Within DFT (r2SCAN), Hf2Ti3Ge4 (P21/c) is found to have a D_calc of 8.70 g cm⁻³, an E_hull (compound itself excluded from the hull) of -58 meV atom⁻¹, a cohesive energy of 5.52 eV atom⁻¹ and a total DOS at the Fermi energy of 0.60 per eV per atom.
A (10-10)-oriented surface of GeNTi6 (R-3m, rhombohedral) was studied in DFT (r2SCAN), where its surface energy per unit area equals 2.28 J/m^2.
Within DFT (r2SCAN), Pt4V (Cmmm, orthorhombic) is found to have a G-modulus of 101 GPa and a Young's modulus E of 267 GPa.
AgAlMg2Se4 (Pmn21, orthorhombic) was studied in r2SCAN+rVV10, where its V/N equals 25.2 Å³ per atom.
spinel O4Rh2Zn was studied in r2SCAN+rVV10, where its bulk modulus equals 207 GPa.
Within DFT (r2SCAN), Sr2FeN2 (P-1) is found to have a V/N of 18.5 Å³ per atom.
Within DFT (r2SCAN), In2MgN2 (R-3m, rhombohedral) is found to have a V/N of 14.6 Å³ per atom.
Within DFT (r2SCAN), a (131)-oriented surface of C2Nb2Ti (C2/c, monoclinic) is found to have a surface energy per unit area of 2.14 J/m^2.
Within DFT (r2SCAN), AlBMn (C2/m, monoclinic) is found to have a magnetic moment per atom of 0.00 μB/atom.
Within r2SCAN+U, PbVO3 (P4mm) is found to have a G-modulus of 45 GPa and a Young's modulus E of 109 GPa.
Within DFT (r2SCAN), Th6Mn23-type Fe23Lu6 is found to have a G-modulus of 75 GPa and a Young's modulus E of 189 GPa.
bixbyite In2O3 was studied in an optimally tuned hybrid (PBE-based, with a spin-orbit correction), where its min. direct gap minus Eg (optimally tuned hybrid DFT) equals 0.00 eV.
A (111)-oriented surface of Lu2MnSe4 spinel was studied in DFT (r2SCAN), where its surface energy per unit area equals 0.71 J/m^2.
A (011)-oriented surface of AlCo2Gd2 (Immm, orthorhombic) was studied in DFT (r2SCAN), where its surface energy per unit area equals 1.23 J/m^2.
InSnTe (R-3m, rhombohedral) was studied in r2SCAN+rVV10, where its ΔHf equals -0.28 eV atom⁻¹.
Within the RPA on formation and cohesion (on r2SCAN's orbitals), AsBePSi (Cc, monoclinic) (remark: from grey As) is found to have a ΔEf^RPA of -0.40 eV atom⁻¹.
Ag2FeO8RbV2 (P-3, trigonal) was studied in r2SCAN+U, where its ΔHf equals -1.84 eV atom⁻¹.
Cu4MnSe4 (I-42m, tetragonal) was studied in DFT (r2SCAN), where its G-modulus equals 26 GPa and its Young's modulus E equals 69 GPa.
Within scattering in proportion to the density of states in r2SCAN with spin-orbit coupling, half-Heusler PdSnTi (F-43m, cubic) (temperature: 300, doping: 20) is found to have a Seebeck coefficient at 300 K and an electron concentration of 10²⁰ cm⁻³ with a scattering rate proportional to the density of states of -165 uV/K and a p-type Seebeck coefficient S (10²⁰ cm⁻³, 300 K, DOS-proportional scattering) of 197 uV/K.
A (100)-oriented surface of cubic O3SnSr was studied in DFT (r2SCAN), where its surface energy per unit area equals 1.26 J/m^2.
Within DFT (r2SCAN), Sc3Fe8Al (P3m1) is found to have a V/N of 14.2 Å³ per atom.
zinc-blende BiIn was studied in r2SCAN+rVV10, where its calculated band gap Eg equals 0.00 eV.
Within vdW-DF-cx, alpha-GaGeTe is found to have a V/N of 27.6 Å³ per atom.
CsK2Sb (Fm-3m, cubic) was studied in hybrid DFT (HSE06), where its calculated direct band gap equals 1.77 eV and its calculated Eg^SOC equals 1.59 eV. Experimentally, it has a band gap of 1.0 eV and a band gap of 1.0 eV (cubic, AlCu2Mn type, p-type).
Within DFT (r2SCAN), the (01-12) surface of Co2CuGe2 (P3m1) is found to have a surface energy per unit area of 1.45 J/m^2.
Within r2SCAN+U, CuFeO6Pb2Sr2 (Pnc2, orthorhombic) is found to have a V/N of 15.5 Å³ per atom. Experimentally, it has a volume of 15.34 Å³/atom (diffraction).
InScTe3 (Cmc21, orthorhombic) was studied in hybrid DFT (HSE06), where its calculated band gap Eg equals 1.16 eV.
Within DFT (r2SCAN), N3NaSi2 (Cmc21, orthorhombic) is found to have a ΔHf of -1.22 eV atom⁻¹.
Within r2SCAN+rVV10, a (102)-oriented surface of GeIn2S (I-42d, tetragonal) is found to have a surface energy per unit area of 0.67 J/m^2.
Within DFT (r2SCAN), a (011)-oriented surface of alpha-O7V2Zn2 is found to have a surface energy per unit area of 0.56 J/m^2.
Within r2SCAN, with a core hole, Cu7Mn11O24 (P1, triclinic) (element: Cu) is found to have an average Cu 2p3/2 binding energy (core-hole method) of 930.81 eV and a range of Cu 2p3/2 core-level binding energies across sites of 0.32 eV.
HgK2Se4Sn (I-42m, tetragonal) was studied in DFT (r2SCAN), where its magnetic moment per atom equals 0.00 μB/atom.